Computed values

[r²SCAN] Cs3Au3As2 (R-3m): volume = 33.8 Å³ per atom
[r²SCAN] CaAl2Se2S2 (Ama2): volume = 23.6 Å³ per atom
[PBEsol] Mg2VN3 (Cmc21): volume = 11.9 Å³ per atom
[r²SCAN+rVV10] Ge3Se2S (P3m1): bulk modulus B_0 = 40 GPa
[r²SCAN] Bi₂WO₆ (C2/m): calculated density = 9.30 g/cm³, signed distance to the hull of all other phases (positive above) = 20 meV per atom, cohesive energy of the solid = 5.09 eV/atom; vs measured: Bi2WO6 (Pca21): density = 9.5 g/cm³
[r²SCAN] Ca₃(BO₃)P (P6₃/mmc): calculated density = 2.66 g/cm³, signed distance to the hull of all other phases (positive above) = -13 meV per atom, cohesive energy of the solid = 5.65 eV/atom
[r²SCAN] Heusler alloy Ru₂TiGe: magnetization M = 0.00 μB/atom
[r²SCAN+rVV10] BaCdS₂ (Pnma), spin polarisation off: volume = 26.3 Å³ per atom; vs measured: BaCdS2 (Pnma): volume = 26.38 Å³/atom (diffraction)
[r²SCAN] rock-salt ThC (Fm3̄m): calculated density = 10.51 g/cm³, cohesive energy of the solid = 7.19 eV/atom, D(E_F) = 0.395 per eV per atom; vs measured: density = 10.67 g/cm³ (cubic, theoretical), cohesive energy = 7.436 eV per atom (heats of formation)
[HSE06] Y2P4O13 (C2221): computed lowest direct bandgap = 7.61 eV
[r²SCAN] Tl₃BS₃ (P2₁/m): r2SCAN-calculated ε_inf = 7.75
[r²SCAN, quasi-harmonic to first order] bcc Fe (Im3̄m): r2SCAN-calculated average linear thermal expansivity at T = 300 K = 11.9 ppm/K, average linear thermal expansion coefficient from 300 to 1000 K calculated with r2SCAN = 12.8 ppm/K, average Grüneisen parameter at 300 K (r2SCAN) = 1.88, α_V B_T (300 K, r²SCAN) = 6.13 MPa/K; vs measured: linear thermal expansion coefficient = 11.8 10⁻⁶/K (bcc, 293 to 313 K), Grüneisen parameter = 1.6 (derived from expansion, compressibility and heat capacity)
[r²SCAN] LaHf₃N₄ (R3̄m): shear modulus μ = 154.8 GPa, elastic modulus (E) = 377 GPa
[r²SCAN+rVV10] ordered InAs₀.₇₅P₀.₂₅ (P4̄3m): ΔH_f = -0.35 eV/atom
[HSE06] LuNiO₃ perovskite (P2₁/c): computed energy band gap = 1.82 eV
[r²SCAN] Cu₇Ag (Pmmm): magnetization M = 0.00 μB/atom
[r²SCAN] TiGeO₄ (I4₁md): ΔH_f = -2.49 eV/atom
[r²SCAN+rVV10] LiSCN (Pnma), (100)-oriented surface: E_surf = 0.25 J/m²
[r²SCAN+rVV10] LaGaTe2 (P21/m): volume = 29.4 Å³ per atom
[r²SCAN] PtIn₆Ga₂O₈ (Fm3̄m): computed energy band gap = 0.99 eV
[r²SCAN] SrAl₂As₂O₇ (R32): volume = 15.4 Å³ per atom
[r²SCAN+rVV10] C₂₀H₄B₂F₁₀ (P1̄), (001)-oriented surface: E_surf = 0.10 J/m²
[r²SCAN] Ag₈Se (I4/mmm): volume = 17.8 Å³ per atom
[ab initio molecular dynamics (r²SCAN, at a learned potential's melting point)] Er3NiSi3 (C2/m): volume of the solid at the calculated melting point from ab initio molecular dynamics = 20.30 Å³ per atom